First-principles data

zinc-blende CdS (space group #216) by LAK => isotropic Poisson ratio (VRH) 0.387, longitudinal wave speed cL in a polycrystal 4.129 km/s, speed of sound (shear waves, polycrystal) 1.772 km/s, ΘD (elastic) 199.8 K; vs measured: CdS (P63mc): Poisson's ratio = 0.38, transverse speed of sound = 1.8 km/s (300 K), Debye temperature = 219 K; CdS (hexagonal, point group 6mm, P63mc): longitudinal speed of sound = 4500 m/s (single crystal, extensional mode)
diamond cubic Sn by r²SCAN+rVV10 => isotropic Poisson ratio (VRH) 0.269, empirically predicted hardness HV 3.769 GPa, longitudinal wave speed cL in a polycrystal 3.737 km/s, speed of sound (shear waves, polycrystal) 2.102 km/s, ΘD (elastic) 213.1 K; vs measured: Debye temperature = 210 K (gray, calorimetric, low-temperature limit); Sn (I41/amd): Poisson's ratio = 0.36, Knoop hardness = 7.2 kgf/mm² (polycrystal, 50 g load), longitudinal speed of sound = 3.43 km/s, transverse speed of sound = 1.7 km/s (approximate)
vacancy-ordered double perovskite Cs₂PbCl₆ by PBEsol+D3(BJ) => isotropic Poisson ratio (VRH) 0.273, longitudinal wave speed cL in a polycrystal 2.562 km/s, speed of sound (shear waves, polycrystal) 1.432 km/s, ΘD (elastic) 154.6 K
cubic perovskite SrHfO₃, at a pressure of 4.5 GPa by rVV10 => isotropic Poisson ratio (VRH) 0.260, longitudinal wave speed cL in a polycrystal 6.550 km/s, speed of sound (shear waves, polycrystal) 3.730 km/s, ΘD (elastic) 512.0 K; vs measured: SrHfO3 (orthorhombic perovskite, Pnma) at ambient pressure: longitudinal speed of sound = 6118 m/s (ceramic, 298 K, 91% dense, ultrasonic pulse-echo), transverse speed of sound = 3531 m/s (ceramic, 298 K, 91% dense, ultrasonic pulse-echo), Debye temperature = 490 K (ceramic, from elastic constants, 91% dense, ultrasonic pulse-echo)
zinc-blende InP (space group F-43m) by PBEsol => isotropic Poisson ratio (VRH) 0.293, empirically predicted hardness HV 4.873 GPa, longitudinal wave speed cL in a polycrystal 4.801 km/s, speed of sound (shear waves, polycrystal) 2.599 km/s, ΘD (elastic) 294.0 K; vs measured: Poisson's ratio = 0.369 (zincblende, 300 K, stress and strain within {111} plane; derived from measured elastic constants, ultrasonic wave velocity), microindentation hardness = 4.1 GPa, longitudinal speed of sound = 5.13 km/s, transverse speed of sound = 3.08 km/s, Debye temperature = 425 K
Ba-I by PBEsol => isotropic Poisson ratio (VRH) 0.221; vs measured: Poisson's ratio = 0.276 (bcc (A2))
GaP by PBEsol => isotropic Poisson ratio (VRH) 0.241, empirically predicted hardness HV 8.011 GPa, longitudinal wave speed cL in a polycrystal 6.105 km/s, speed of sound (shear waves, polycrystal) 3.568 km/s, ΘD (elastic) 433.6 K; vs measured: Poisson's ratio = 0.305 (298 K), Vickers hardness = 940 kgf/mm² (sphalerite, 50 g load, square pyramid), longitudinal speed of sound = 6.3 km/s, transverse speed of sound = 3.75 km/s, Debye temperature = 446 K (300 K)
cubic RbCdCl3 (space group Pm-3m) by r²SCAN+rVV10 => isotropic Poisson ratio (VRH) 0.310, longitudinal wave speed cL in a polycrystal 4.095 km/s, speed of sound (shear waves, polycrystal) 2.150 km/s, ΘD (elastic) 236.2 K
L12 AuCu₃, in the unit cell of PdCu₃ by r²SCAN => isotropic Poisson ratio (VRH) 0.359, longitudinal wave speed cL in a polycrystal 4.740 km/s, speed of sound (shear waves, polycrystal) 2.225 km/s, ΘD (elastic) 321.8 K; vs measured: unstrained AuCu3 (Pm-3m): Debye temperature = 285 K (calorimetric, ordered)
rock-salt ScAs (space group Fm-3m) by PBE => isotropic Poisson ratio (VRH) 0.239, longitudinal wave speed cL in a polycrystal 5.731 km/s, speed of sound (shear waves, polycrystal) 3.356 km/s, ΘD (elastic) 403.6 K
α-Sr by PBEsol => isotropic Poisson ratio (VRH) 0.289; vs measured: Poisson's ratio = 0.28 (fcc, polycrystal)
ordered Sr₀.₅Ca₀.₅NbO₃ (space group #225) by PBEsol => isotropic Poisson ratio (VRH) 0.321, longitudinal wave speed cL in a polycrystal 7.450 km/s, speed of sound (shear waves, polycrystal) 3.824 km/s, ΘD (elastic) 545.0 K
Ge by r²SCAN => isotropic Poisson ratio (VRH) 0.201, empirically predicted hardness HV 8.296 GPa, longitudinal wave speed cL in a polycrystal 5.281 km/s, speed of sound (shear waves, polycrystal) 3.231 km/s, ΘD (elastic) 373.9 K; vs measured: Poisson's ratio = 0.27 (diamond, 300 K), Knoop hardness = 800 kgf/mm² (diamond, 298 K), longitudinal speed of sound = 5.32 km/s, transverse speed of sound = 3.18 km/s (298 K, quasi-isotropic), Debye temperature = 378 K (diamond cubic, calorimetric, from low-temperature heat capacity)
NiTi2 (space group Fm-3m) by PBEsol => isotropic Poisson ratio (VRH) 0.455, longitudinal wave speed cL in a polycrystal 5.212 km/s, speed of sound (shear waves, polycrystal) 1.500 km/s, ΘD (elastic) 202.1 K
Si by rev-vdW-DF2 => isotropic Poisson ratio (VRH) 0.206, empirically predicted hardness HV 9.834 GPa, longitudinal wave speed cL in a polycrystal 8.748 km/s, speed of sound (shear waves, polycrystal) 5.326 km/s, ΘD (elastic) 642.0 K; vs measured: Poisson's ratio = 0.23 (substrate), Vickers hardness = 12 GPa, longitudinal speed of sound = 9 km/s (cubic), transverse speed of sound = 5.35 km/s (298 K, isotropic average from elastic moduli), Debye temperature = 647 K (calorimetric, low-temperature limit, T to 0 K)
Cu3Au-type La3In (space group Pm-3m) by PBE+D3(BJ) => isotropic Poisson ratio (VRH) 0.284, longitudinal wave speed cL in a polycrystal 3.133 km/s, speed of sound (shear waves, polycrystal) 1.722 km/s, ΘD (elastic) 181.9 K